First-principles data

Ta in Im-3m, #229, external pressure of 20 GPa by DFT (PBEsol) → DOS within ~0.2 eV of E<sub>F</sub> 1.234 states/eV per atom, average band velocity magnitude at E<sub>F</sub> 6.552 10⁵ m/s, direction-averaged ω<sub>p</sub> 9.664 eV, direction-averaged resistivity scaling figure of merit (ρ<sub>0λ</sub>) 3.917 10⁻¹⁶ Ω m² [expt.: Ta (Im-3m) at ambient pressure: plasma energy = 7.2 eV (295 K, Drude fit)]